Simulation summary

rubidium indium bismuth chloride Rb$_{2}$InBiCl$_{6}$ in R3 by DFT-r2SCAN → V/N 35.2 Å^3/atom
calcium mercury oxide Ca$_{4}$HgO$_{5}$ in I4/m by DFT-PBEsol → V/N 13.6 Å^3/atom
iridium gallium boride Ir$_{3}$Ga$_{2}$B in Pmm2 by DFT-PBEsol → V/N 13.1 Å^3/atom
Y2WMo in P4mm by DFT-r2SCAN → V/N 23.1 Å^3/atom
ordered In$_{0.75}$Ga$_{0.25}$Te$_{0.25}$Se$_{0.25}$S$_{0.5}$ in Pm by DFT (LDA) (remark: doubtful: it relaxed to a cell whose proportions differ from the given one's by over 8%) → V/N 24.1 Å^3/atom
magnesium mercury selenide MgHg$_{2}$Se$_{3}$ in Cm by SOGGA → V/N 27.7 Å^3/atom
A15 V$_{3}$Au in Pm$\bar{3}$n, -2.4% biaxial strain in the (001) plane by DFT-PBEsol → V/N 13.5 Å^3/atom [experiment: unstrained V3Au (Pm-3m): volume 15.57 Å³/atom (diffraction)]
trirutile-type magnesium tantalate, +1.5% biaxial strain in the (001) plane by DFT-r2SCAN → V/N 11.6 Å^3/atom [experiment: unstrained MgTa2O6 (P42/mnm): volume 11.38 Å³/atom (diffraction)]
ordered In$_{0.4}$Ga$_{0.6}$As in I$\bar{4}$m2 by DFT-PBEsol → V/N 24.8 Å^3/atom
GeSn2S5Se in P3m1 by HSE06+D3(BJ) → V/N 21.2 Å^3/atom
LaLuCu$_{2}$O$_{2}$Te$_{2}$ in P4mm by DFT-PBEsol → V/N 18.6 Å^3/atom
antifluorite sodium selenide in Fm$\bar{3}$m by PET-MAD-S 1.6+D3(BJ) (machine-learned potential) → V/N 25.1 Å^3/atom [experiment: volume 26.31 Å³/atom (diffraction)]
ordered Al$_{0.75}$In$_{0.25}$P$_{0.5}$As$_{0.25}$Sb$_{0.25}$ in P1 by DFT-PBEsol → V/N 24.1 Å^3/atom
intermetallic Zr$_{6}$WPt in I4/mmm, at 4.5 GPa by DFT-PBEsol → V/N 19.3 Å^3/atom
CsAsTe$_{2}$ in R3m by DFT (LDA) → V/N 33.1 Å^3/atom
Sr$_{3}$GeO$_{5}$ in P$\bar{4}$3m, at 5 GPa by DFT (LDA) → V/N 15.1 Å^3/atom
BaMgO2 in P4/nmm, at 16 GPa by MACE-MPA-0 (machine-learned potential) → V/N 13.7 Å^3/atom
cubic perovskite SrFeO3 in Pm-3m by DFT-r2SCAN → V/N 11.2 Å^3/atom
In5P4Sb in Imm2 by GFN1-xTB (tight binding) → V/N 27.8 Å^3/atom
GePtO$_{4}$ in I4$_{1}$md by WC → V/N 10.3 Å^3/atom
alpha-tantalum hemicarbide in P$\bar{3}$m1, +1.6% biaxial strain in the (11-20) plane by SCAN+rVV10 → V/N 13.9 Å^3/atom [experiment: unstrained Ta2C (P-3m1): volume 13.77 Å³/atom (293 K, diffraction)]
intermetallic Ag$_{2}$Al in Cmcm by DFT-r2SCAN → V/N 16.4 Å^3/atom
ordered BeCd$_{0.5}$Hg$_{0.5}$S$_{2}$ in I$\bar{4}$ by DFT-HSE06 → V/N 19.0 Å^3/atom
Cd$_{6}$ZnS$_{2}$Se$_{5}$ in R3m by Stillinger-Weber (force field) → V/N 26.1 Å^3/atom
ordered MgAl$_{0.75}$Ga$_{0.25}$AsO in P1 by DFT-PBEsol → V/N 16.6 Å^3/atom
BaSrMgAs2 in Cmc21, at 2 GPa by MACE-MPA-0 (machine-learned potential) → V/N 29.2 Å^3/atom
B1 zirconium nitride, -1.5% biaxial strain in the (111) plane by r²SCAN+D3(BJ) → V/N 11.7 Å^3/atom [experiment: unstrained ZrN (Fm-3m): volume 11.99 Å³/atom (diffraction)]
intermetallic Sc$_{3}$RuAl$_{2}$ in P4/mmm by r²SCAN+D3(BJ)-ATM → V/N 18.1 Å^3/atom
Cd2SrBr6 in P-62m by vdW-DF3-opt1 → V/N 26.7 Å^3/atom
BeCu$_{2}$SnSeS$_{3}$ in P1 by DFT-r2SCAN → V/N 19.1 Å^3/atom
ordered ZrAsTe$_{0.5}$Se$_{0.5}$ in Imm2 by DFT-HSE06 → V/N 21.4 Å^3/atom
ordered Ba$_{0.25}$Sr$_{0.75}$AuSb in C2/m by PET-OMat-S (machine-learned potential) → V/N 29.7 Å^3/atom